Simulation summary

LDA run on ordered Hf₀.₅Zr₀.₅N in P4/mmm (remark: doubtful: it includes the strain energy of another functional's geometry) finished: formation energy = -2.2 eV/atom
PBE+D3(BJ) run on ordered Hf₀.₅Ti₀.₅NCl in P2₁/m finished: formation energy = -1.7 eV/atom
r2SCAN run on M'-type TaYO₄ (remark: doubtful: it includes the strain energy of another functional's geometry) finished: formation energy = -3.6 eV/atom [observed: formation enthalpy -2067 kJ/mol (M' monoclinic, powder, 298 K, oxide melt solution calorimetry with literature oxide enthalpies)]
LDA run on rock-salt SnSe in Fm-3m finished: formation energy = -0.4 eV/atom [observed: SnSe (Pnma): formation enthalpy -88.7 kJ/mol (298.15 K)]